DFT results

formula, symmetry, system, functional, remark, result, measured
indium zinc tin nitride In₂ZnSnN₄, "Pm, No. 6", -, HISS, -, calculated band gap 1.4 eV, -
potassium samarium selenide KSmSe₂, "R3̄m, No. 166", under 0.5 GPa pressure, HSE06 hybrid DFT, -, volume 31 Å³ per atom, -
ordered Mg₀.₄Cd₀.₆Te, "I4̄m2, No. 119", +1.6% strain applied along the [100] axis, GGA-PBEsol, -, volume 34 Å³ per atom, -
intermetallic TaIn₃, "I4/mmm, No. 139", -, HSE06 hybrid DFT, -, volume 21 Å³ per atom, -
Sr₂Au₂AsP, "Amm2, No. 38", -, GGA-PBEsol, -, volume 25 Å³ per atom, -
Si4GeSn3, Cm, -, vdW-DF2, -, density of states within about 0.2 eV of the Fermi level 0.057 states/eV per atom, -
barium phosphide BaP, "C2/m, No. 12", -, GGA-PBEsol, -, lattice constant a 10.98 Å; lattice constant b 4.410 Å; lattice constant c 4.905 Å; density 4.753 g/cm³; mean distance to the nearest neighbour 2.693 Å; β of the conventional cell 98.14 °, -
KGe₂H₃O₅, "P1, No. 1", -, r2SCAN meta-GGA, -, volume 15 Å³ per atom, -
intermetallic HfTiMoNi, "F4̄3m, No. 216", -, HSE06 hybrid DFT, -, elastic constant C44 68.59 GPa; Poisson's ratio (Hill average) 0.298; longitudinal speed of sound in a polycrystal 5.226 km/s; transverse speed of sound in a polycrystal 2.803 km/s; elastic Debye temperature 372.7 K, -
molybdenum vanadium nitride MoVN, "P3m1, No. 156", using the TiVN cell parameters, PBEsol+DMFT, -, largest lasting moment of a d shell in the paramagnet 0.230 μB; largest instantaneous moment of a d shell 1.792 μB; mass enhancement of the quasiparticles 1.252, -
zinc telluride ZnTe, "F4̄3m, No. 216", +0.5% strain applied along the [111] axis, LDA+SOC, -, calculated smallest direct gap 0.970 eV, unstrained ZnTe (F-43m): band gap 2.28 eV (298 K)
AuTaO3, R-3c, -, N12, -, mean electron effective mass 0.44 electron masses, -
orthorhombic MgSiN₂, -, "biaxial ε_∥ = -0.8%, (001) plane", r2SCAN meta-GGA, without LO-TO splitting, highest zone-center phonon frequency 974 cm⁻¹, "unstrained MgSiN2 (wurtzite-derived orthorhombic, Pna21): highest zone-centre phonon 1026 cm⁻¹ (powder, Raman)"
barium gallium silicide BaGa₄Si₃, "P4/mmm, No. 123", -, AM05, -, formation energy -0.2 eV per atom, -
K₂CdGeSe₄, "I4̄2m, No. 121", -, r²SCAN+D3(BJ), -, calculated smallest direct gap 2.219 eV, -
intermetallic Nb₂Pd, "P4/nmm, No. 129", -, rev-vdW-DF2, -, volume 17 Å³ per atom, -
CuSi2P3, Imm2, at 12 GPa, r2SCAN meta-GGA, -, lattice constant a 3.573 Å; lattice constant b 10.70 Å; lattice constant c 5.093 Å; density 3.626 g/cm³; mean distance to the nearest neighbour 2.169 Å; shortest distance from Cu to its first shell of neighbours 2.183 Å, -
akimotoite (MgSiO3), R-3, +1.5% uniaxial strain along [1-100], HSE06 hybrid DFT, -, calculated band gap 8.0 eV, "unstrained MgSiO3 (enstatite, Pbca): band gap 8.8 eV (300 K, normal-incidence specular reflectance)"
indium scandium aluminum nitride InSc₂Al₂N₅, "Imm2, No. 44", -, r2SCAN meta-GGA, -, formation energy -1.3 eV per atom, -
ScAsS₄, "P1̄, No. 2", -, rVV10, -, bulk modulus 25 GPa, -
lanthanum cobalt aluminum boride LaCo₂Al₂B, "P4/mmm, No. 123", -, GGA-PBEsol, -, volume 15 Å³ per atom, -
Sc₂Al₂GeO₈, "C2/m, No. 12", -, r2SCAN meta-GGA, -, hole mass (harmonic mean over directions) 1.736 m_e; highest zone-centre vibration of the computed cell 789.8 cm⁻¹, -
intermetallic ZrTiIr, "Imma, No. 74", -, PET-OMAD-S (machine-learned potential), -, shear modulus (Hill average) 53.75 GPa; Young's modulus (Hill average) 144.8 GPa; Poisson's ratio (Hill average) 0.347; longitudinal speed of sound in a polycrystal 4.626 km/s; transverse speed of sound in a polycrystal 2.238 km/s; elastic Debye temperature 290.7 K, -
Fr₂LiScBr₂Cl₄, "I4/mmm, No. 139", -, r²SCAN+SOC, -, formation energy -2.3 eV per atom, -